Computed values

Within HSE06 hybrid DFT, GeSiO4 (space group P21) is found to have a calculated minimum direct energy gap of 6.23 eV.
Within HSE06 hybrid DFT, GeSe (space group R-3m, #166) is found to have a calculated minimum direct energy gap of 1.49 eV. Experimentally, GeSe (Pnma) has a smallest direct gap of 1.15 eV (single crystal, room-temperature absorption).